Computed values

[r2SCAN+rVV10 with independent particles and HSE06's gap, at long wavelengths] MgP8Te in No. 11: IPA birefringence Δn(0) in the static limit = 0.640, static refractive index in the independent-particle approximation = 3.03
[r2SCANh] Li2In2AlGe2As in Imm2: calculated E_g = 0.89 eV
[r²SCAN] Mn4FeAs4 in I4/m: largest site-resolved magnetic moment = 3.46 μ_B, magnetization = 0.00 T, modulus of the electron spin polarization P(E_F) = 0.00 %, energy by which FM order is favored over the best competing order = -43 meV per magnetic atom
[r²SCAN] O4SnZr in No. 65, temperature: 300, grain: 20: r2SCAN Boltzmann-transport lattice thermal conductivity κ_l along the best-conducting direction at room temperature = 39.37 W/m-K, direction-averaged phonon thermal conductivity of the isotopically pure crystal at room temperature from the Boltzmann transport equation with r2SCAN = 30.34 W/m-K, four-phonon contribution to the total scattering rate of heat-carrying phonons at room temperature (BTE, r2SCAN) = 3.7 %, mean free path above which phonons carry half of the heat at room temperature (Boltzmann transport, r²SCAN) = 63.7 nm, r2SCAN phonon thermal conductivity in the a direction at room temperature from Boltzmann transport theory = 25.39 W/m-K, lattice contribution to the thermal conductivity along b at room temperature (Boltzmann transport, r2SCAN meta-GGA) = 23.72 W/m-K
[r2SCAN+rVV10] alpha-SnS in Pnma: ΔE_f = -0.52 eV atom⁻¹ [experiment: formation enthalpy -24 kcal/mol (herzenbergite)]
[r2SCAN, of the electrons alone, at long wavelengths] Al2O3 in No. 12: double refraction = 0.016, real part of the refractive index = 1.709 [experiment: Al2O3 (corundum, R-3c): size of the birefringence 0.008 (ruby and sapphire varieties); Al2O3 (sapphire, R-3c): refractive index 1.755 (at 1000 nm)]
[r²SCAN] BiGaIn2O5 in No. 187: rigidity modulus = 51 GPa, elastic modulus = 138 GPa
[HSE06] wolframite-type MgMoO4 in P2/c: net magnetic moment μ = 0.00 μB per atom
[AMSET (on HSE06's bands)] Ba3Bi5Mg6Sb in No. 164, wavelength: 980, thickness: 1000, diameter: 20, bias: 1, gap: HSE06, bands: hse06: electron mobility in the photodiode = 86.0 cm² V⁻¹ s⁻¹, μ_h (photodiode) = 146.1 cm² V⁻¹ s⁻¹
[HSE06+D3] Ge3N4 in No. 166: ΔE_f = -0.12 eV atom⁻¹ [experiment: Ge3N4 (phase not stated): formation enthalpy -61.9 kJ/mol, or -0.0917 eV/atom (298 K)]
[r2SCAN+rVV10] beta-O2Re: rigidity modulus = 169 GPa, elastic modulus = 427 GPa
[r2SCAN+U] FeO3Pt in No. 148: density = 8.94 g/cm^3
[HSE06] S8SbSc3Zn2 in No. 166: net magnetic moment μ = 0.00 μB per atom
[HSE06] In5NaTe8 in No. 119: calculated direct gap E_g^dir = 0.83 eV
[r2SCAN with spin-orbit coupling] Al2Ba3Sb4 in No. 62, temperature: 900, doping: 19: electron conductivity effective mass at 900 K and a carrier concentration of 10¹⁹ cm⁻³ = 1.84 m_0, n-type PF_max (best axis, 900 K, τ = 10 fs) = 21.9 μW/(cm K²), hole conductivity effective mass at 900 K and a carrier concentration of 10¹⁹ cm⁻³ = 0.81 m_0, p-type power factor maximised over carrier concentration at 900 K for a 10 fs scattering time = 13.0 μW/(cm K²), peak thermoelectric power factor (PF) for holes along the most favourable axis at 900 K with a constant relaxation time of 10 fs = 27.3 μW/(cm K²)
[PBE0] M'-type O4TaY: calculated direct gap E_g^dir = 6.93 eV, density = 7.54 g/cm^3 [experiment: O4TaY (C2/c): band gap 5.0 eV (transmittance); O4TaY (M' monoclinic, P2/c): density 7.55 g/cm³ (lightly doped phosphor)]
[r2SCAN+rVV10] Pt3Tl2Sb in P6/mmm: ΔE_f = -0.06 eV atom⁻¹
[r²SCAN] Bi2Na3Sn in No. 63: K_0 = 32 GPa
[r2SCAN+rVV10] Cs2STe2 in No. 4: K_0 = 15 GPa
[HSE06] HfN5NbZn3 in No. 4, temperature: 300: largest principal value of the lattice thermal conductivity tensor at room temperature (HSE06, phonon BTE) = 15.99 W/m-K, average isotopically pure lattice thermal conductivity at room temperature (BTE, HSE06) = 15.07 W/m-K, fractional four-phonon scattering rate Γ_4/Γ_tot of heat-carrying phonons at room temperature from the HSE06 Boltzmann transport equation (BTE) = 4.0 %, thermal-conductivity-weighted median phonon mean free path at room temperature from HSE06 BTE calculations = 155.4 nm, BTE-calculated a-axis lattice thermal conductivity κ_L at room temperature at the HSE06 level = 15.97 W/m-K, κ_ph,b (300 K, HSE06 BTE) = 15.15 W/m-K
[r²SCAN] Al2O7Si2 in No. 15: volume = 10.5 Å^3/atom
[r2SCAN+rVV10] Be4TeS3 in I-42m: ΔE_f = -0.97 eV atom⁻¹
[vdW-DF3-opt2] As2Pb2Sn in No. 166: volume = 27.9 Å^3/atom
[phonons at Γ and the response to a field (r2SCAN+rVV10)] As2S3Si3 in No. 44, temperature: 300, carriers: holes, doping: 19: total (electronic + ionic) dielectric constant passed to AMSET = 9.8, effective polar optical phonon energy = 43 meV